Calculated properties

At the DFT (r2SCAN) level, tetragonal Pd2Si3 (P-4c2) shows a formation energy of -0.09 eV/atom.
At the DFT (PBEsol) level, Li3AgLu4S8 (P-3m1) shows a formation energy of -1.70 eV/atom.
At the PET-OMat-S (machine-learned potential) level, orthorhombic Ag3In2 (Fddd) shows a formation energy of 0.01 eV/atom.
According to SG4, orthorhombic TaRu4Al3 (Cmmm) (remark: doubtful: it includes the strain energy of another functional's geometry) has a formation energy of -0.68 eV/atom.
At the DFT (r2SCAN) level, YbZnSbF (P4/nmm) shows a formation energy of -2.10 eV/atom.
According to DFT (r2SCAN), monoclinic Ca4PbSeI2 (P2/m) has a formation energy of -1.51 eV/atom.
At the PET-OMat-S (machine-learned potential) level, rhombohedral AgGaSeTe (R3m) (remark: doubtful: it includes the strain energy of another functional's geometry) shows a formation energy of -0.02 eV/atom.
At the DFT (PBEsol) level, rhombohedral Ga2B3NAs4 (R3m) shows a formation energy of 0.28 eV/atom.
According to SevenNet-l3i5 (machine-learned potential), Pb7S5Se2 (R-3m) has a formation energy of -0.55 eV/atom.
At the DFT (PBEsol) level, monoclinic Fe3RhNi8 (C2/m) shows a formation energy of -0.06 eV/atom.
At the PET-MAD-S 1.6 (machine-learned potential) level, orthorhombic Mg5Ag3 (Cmmm) shows a formation energy of -0.15 eV/atom.
According to DFT (PBEsol), LuScB2O6 (R-3) has a formation energy of -3.10 eV/atom.
At the hybrid DFT (HSE06) level, tetragonal Sn2CdZnSe4 (I-42m) (remark: doubtful: it includes the strain energy of another functional's geometry) shows a formation energy of -0.40 eV/atom.
According to SG4, trigonal Al3In3Sb4As2 (P3m1) has a formation energy of -0.06 eV/atom.
According to RPA@r2SCAN, hexagonal TiPdNiAl (P-6m2) has a formation energy of -0.58 eV/atom.
According to DFT (r2SCAN), KScTe4 (P4/nbm) has a formation energy of -0.96 eV/atom.
At the PET-MAD-S 1.6 (machine-learned potential) level, monoclinic PdHF6 (C2/m) (remark: doubtful: it includes the strain energy of another functional's geometry) shows a formation energy of -1.22 eV/atom.
According to DFT (LDA), tetragonal Sc2CoAl (P4/mmm) has a formation energy of -0.46 eV/atom.
At the DFT (PBEsol) level, tetragonal Li2SrSnSe4 (I-42m) shows a formation energy of -1.14 eV/atom.
According to rMS-RPBEl, cubic TiTa2Mo (Fm-3m) has a formation energy of -0.03 eV/atom.
Measurements on LaFeO3 (Pnma) find a formation enthalpy of -1351 kJ/mol (compiled experimental thermochemistry). According to TM, cubic LaFeO3 (Pm-3m) (remark: doubtful) has a formation energy of -2.53 eV/atom.
At the hybrid DFT (HSE06) level, orthorhombic ScNiC2 (Amm2) (remark: doubtful: it includes the strain energy of another functional's geometry) shows a formation energy of -0.39 eV/atom.
According to DFT (r2SCAN), monoclinic Sn7STe6 (C2/m) has a formation energy of -0.26 eV/atom.
At the RPA@r2SCAN level, hexagonal NbZnGa (P63/mmc) shows a formation energy of -0.17 eV/atom.